reidite-type HfSiO4 was studied in HISS, where its calculated E_g equals 7.70 eV. Experiment gives HfSiO4 (amorphous) a band gap of 6.0 eV. monoclinic Sr2CaSnTe2Se2 (P2/m, monoclinic) (strained +1.2% in shear between [001] and [010]) was studied in r2SCAN meta-GGA, where its average nearest-neighbor distance equals 3.149 Å, its shortest center-to-vertex distance in the Sn coordination polyhedron equals 3.144 Å and its longest center-to-vertex distance in the Sn coordination polyhedron equals 3.172 Å. Within TM, rhombohedral Rh4SiP (R-3m, rhombohedral) is found to have an enthalpy of formation of -0.73 eV/atom. monoclinic CuSbS (C2/m, monoclinic) (at 3 GPa) was studied in GGA-PBEsol (remark: without LO-TO splitting), where its highest Γ-point phonon frequency equals 268 cm^-1. rhombohedral In2CoNiSb2 (R3m, rhombohedral) (biaxial ε_∥ = -0.5%, (10-10) plane) was studied in HSE06 hybrid DFT, where its N(E) within ~0.2 eV of E_F equals 0.223 states/eV per atom, its strain energy equals 0.423 meV atom⁻¹ and its mean in-plane stress (negative in compression) equals -0.716 GPa. Within HSE06+D3, trigonal TiAs2O6F2 (P-3, trigonal) (remark: without LO-TO splitting) is found to have a highest Γ-point phonon frequency of 1002 cm^-1. Ba2AlNbO6 (Fm-3m) (at 3 GPa) was studied in DFT-LDA, where its average volume per atom equals 12.1 A^3/atom. Within DFT-LDA, rhombohedral CaCd2ZnTe4 (R3m, rhombohedral) is found to have a calculated E_g of 0.95 eV. Within GGA-PBEsol, tetragonal YNbO4 (I41/a, tetragonal) is found to have an average volume per atom of 12.1 A^3/atom. In experiments on YNbO4 (C2/c), the volume is 12.36 Å³/atom (diffraction). Within r2SCAN meta-GGA, monoclinic YCuS2 (P2/m, monoclinic) is found to have a lowest q = 0 optical phonon frequency ν_opt (minus sign if imaginary) of 84.54 cm^-1, an average κ_L at room temperature of 2.546 W/mK and an average lattice thermal conductivity of the isotopically pure crystal at room temperature of 2.553 W/mK. tetragonal CaAuAgGe2 (I-4m2, tetragonal) was studied in GGA-PBEsol, where its enthalpy of formation equals -0.42 eV/atom. orthorhombic Cu3Zn5 (Cmmm, orthorhombic) was studied in r2SCAN+SOC, where its N(E) within ~0.2 eV of E_F equals 0.226 states/eV per atom. Within DFT-LDA, tetragonal Cs2MgBr4 (I4/mmm, tetragonal) is found to have a conduction-band effective mass of 0.34 mₑ. Within GGA-PBEsol, trigonal MgCd3S3Se (P3m1, trigonal) is found to have a lowest q = 0 optical phonon frequency ν_opt (minus sign if imaginary) of 32.99 cm^-1. cubic WMnFeAl (F-43m, cubic) (biaxial ε_∥ = +2%, (001) plane) was studied in r2SCAN+rVV10, where its average volume per atom equals 12.6 A^3/atom. Within HSE06+BSE, monoclinic SiO2 (P21/c, monoclinic) (biaxial ε_∥ = +1.5%, (100) plane) is found to have a binding energy of the first direct exciton of 1.282 eV and a refractive index n at 589 nm with electron-hole interaction of 1.532. In the lab, unstrained SiO2 (amorphous) shows a refractive index of 1.46 (infrared). In the lab, unstrained SiO2 (α-quartz, P3121) shows an exciton binding energy of 0.6 eV (single crystal, approximate, absorption edge minus first exciton peak). Within HSE06 hybrid DFT, tetragonal CsAgZnTe2 (I-4m2, tetragonal) is found to have a calculated direct band gap of 1.541 eV. trigonal In3AlAs2Sb2 (P3m1, trigonal) (at 6 GPa) was studied in HISS+SOC, where its average volume per atom equals 27.2 A^3/atom. rhombohedral TlSnI3 (R-3, rhombohedral) was studied in DFT-LDA, where its calculated E_g equals 1.78 eV. Within HISS, trigonal Sn2GeSi9 (P3m1, trigonal) is found to have an average volume per atom of 22.2 A^3/atom. tetragonal Zn3TiRh4 (P4/mmm, tetragonal) was studied in GGA-PBEsol (remark: without LO-TO splitting), where its highest Γ-point phonon frequency equals 275 cm^-1. β-GaN (at 8 GPa) was studied in GGA-PBEsol (remark: without LO-TO splitting), where its highest Γ-point phonon frequency equals 565 cm^-1. Measurements on GaN (F-43m) at ambient pressure find a highest zone-centre phonon of 552 cm⁻¹. Within HSE06 hybrid DFT, rhombohedral Nb2AgC (R-3m, rhombohedral) is found to have a bulk modulus K of 160 GPa. trigonal Ga4N3As (P3m1, trigonal) (uniaxially strained by +1.5% along [1-100]) was studied in GGA-PBEsol (remark: without LO-TO splitting), where its highest Γ-point phonon frequency equals 627 cm^-1. Sr2Ge (Fm-3m) was studied in GGA-PBEsol, where its calculated E_g equals 0.26 eV. Within DFT-LDA, orthorhombic Al2STe2 (Imm2, orthorhombic) (remark: doubtful: it includes the strain energy of another functional's geometry) is found to have an enthalpy of formation of -0.60 eV/atom. rhombohedral ZnCdSn2O6 (R3, rhombohedral) was studied in r2SCAN+D3(BJ), where its conduction-band effective mass equals 0.21 mₑ. monoclinic BaSrAu2Sn (C2, monoclinic) was studied in GGA-PBEsol, where its average volume per atom equals 27.9 A^3/atom. tetragonal Ca2PtAu (P4/mmm, tetragonal) was studied in GGA-PBEsol, where its enthalpy of formation equals -0.79 eV/atom. Within GGA-PBEsol, rhombohedral NiWF6 (R-3, rhombohedral) is found to have a lowest q = 0 optical phonon frequency ν_opt (minus sign if imaginary) of 112.8 cm^-1. tetragonal LiCa2SbO (P4/mmm, tetragonal) was studied in r2SCAN50, where its calculated E_g equals 3.07 eV. Within sX-LDA, rhombohedral As4Se3 (R-3m, rhombohedral) (at 3 GPa) is found to have a calculated E_g of 0.00 eV.